First-principles data

Crystal & Space group & System & experiment & Theory & Result \\
\hline
alpha-BiFeO$_3$ & - & +2% uniaxial strain along [0001], other dimensions held & BiFeO3 (R3c): ordered moment 3.9 μB (for Fe, give or take 0.2, including the spin that spreads onto neighbouring oxygen, at 5 K, by inelastic neutron scattering, on a single crystal) & DFT-PBEsol & largest single-site spin moment (m$_{max}$) 3.637 μ_B; elastic strain energy 1.713 meV atom⁻¹; uniaxial stress (tension positive) 2.701 GPa \\
rhombohedral SrFe$_2$B$_2$O$_7$ & R32, rhombohedral & - & - & DFT-r2SCAN & largest single-site spin moment (m$_{max}$) 3.980 μ_B \\
cubic Ca$_2$ZrFeO$_6$ & Fm-3m, cubic & on the lattice of Ba2ZrFeO6 & - & DFT-PBE & largest single-site spin moment (m$_{max}$) 3.188 μ_B \\
eskolaite (Cr$_2$O$_3$) & - & - & ordered moment 2.76 μB (corundum, for Cr) & DFT-PBEsol & largest single-site spin moment (m$_{max}$) 2.522 μ_B \\